First-principles data

C2 Si1 W1 (space group P63mc, No. 186), neutral missing carbon atom (4-fold site), 32 atoms per supercell, pure elements as reference by GGA-PBE → defect formation enthalpy ΔH_f 0.40 eV
Se2 Sn1, nanosheet by GGA-PBE → valence band maximum below the vacuum level 6.05 eV
hcp Co (space group P63/mmc) by AM05 → D(E) averaged from about 0.2 eV below to about 0.2 eV above E_F 0.910 states/eV per atom, DOS spin polarization near E_F -65.22 %, maximum atom-resolved spin moment 1.632 Bohr magnetons [experiment: ordered moment = 1.71 μB (powder, for Co)]
SnBiSbTe4, sheet by GGA-PBE → theoretical largest gap near E_F 0.711 eV, theoretical gap between the highest occupied and lowest unoccupied levels 0.711 eV
(101)-oriented Pb2 Rh1 surface (space group I4/mcm, No. 140), t_film = 6.6 Å by GGA-PBEsol → WF 4.04 eV
Cl4 Mg1 Zn1 (space group C2/m, No. 12), nanosheet, number of layers: 2 by DFT-LDA → cleaving energy 0.16 J/m2
S2 W1 (space group P63/mmc, No. 194) by DFT-LDA → m_e* 0.49 m₀
Au2CuIn (space group P4/mmm), neutral Cu vacancy, under +1% of biaxial strain in the (001) plane, 32-atom cell, from the pure elements by GGA-PBE → defect formation enthalpy ΔH_f 0.04 eV
(0001)-oriented hexagonal-diamond Ge surface, slab thickness 13.4 Å, H-passivated by HSE → valence band maximum below the vacuum level 4.63 eV
TaNbP4 (space group Cm), (010) surface, 9.7 Å film by PET-OMat-S (machine-learned potential) → E_surf 1.67 J/m2
(11-20)-oriented Al1 As1 Ga2 Sb2 surface (space group P3m1, No. 156), t_film = 8.5 Å by r²SCAN → valence band maximum below the vacuum level 5.00 eV
Nb2 Se8 Ti1 V1 (space group C2/m, No. 12) by GGA-PBE → magnetic moment 0.19 μ_B/atom
(110)-oriented Al1 Co1 Cu1 Ti1 surface (space group P4mm, No. 99), t_film = 4.0 Å by GGA-PBE → WF 4.27 eV
O3-type NaCrS2 (space group R-3m), (11-20) surface, 7.1 Å film by LAK (remark: doubtful: it includes the strain energy of another functional's geometry) → E_surf 0.91 J/m2
Hf1 N3 Ti1 Zr1 (space group Imm2, No. 44) by r2SCAN+rVV10 → atomic volume 11.1 Å³ per atom
B2 K2 O6 Zr1 (space group R-3m, No. 166) by GGA-PBE → ε(0) 10.1
monoclinic ZrO2, neutral missing oxygen atom (4-fold site), 24-atom host supercell by PBE0@PBE → theoretical largest gap near E_F 3.208 eV, theoretical gap between the highest occupied and lowest unoccupied levels 2.680 eV [experiment: undoped ZrO2 (P21/c): band gap = 5.5 eV]
Al3 Ga2 N6 Sc1 (space group P1, No. 1) by r²SCAN → atomic volume 11.4 Å³ per atom
ZnIn2Se4 (space group I-4), neutral Zn vacancy, under -1% of biaxial strain in the (001) plane, 35-atom cell by r²SCAN (remark: doubtful) → M_tot per cell 2 Bohr magnetons
InAlPBi (space group R3m), (11-20) surface, 4.3 Å film by GGA-PBEsol → electron affinity 3.59 eV
ZrTiC2 (space group R-3m), (11-20) surface, 9.6 Å film by GGA-PBE → WF 3.42 eV
B3 N1 P2 (space group Cmc21, No. 36) by r²SCAN → average electronic part of the relative permittivity 8.066, directionally averaged long-wavelength refractive index 2.840
tetragonal SrTiO3 (space group I4/mcm, No. 140) by WC → theoretical energy band gap 1.94 eV [experiment: band gap = 3.22 eV (perovskite, single crystal, 8 K, photoluminescence)]
Co1 Sc1 Te1 (space group P-43m, No. 215), neutral missing cobalt atom, 24-atom host supercell by GGA-PBEsol (remark: doubtful: the average over energy may be far from the value at the Fermi level itself, and can even change the other way) → D(E) averaged from about 0.4 eV below to about 0.4 eV above E_F 0.578 states/eV per atom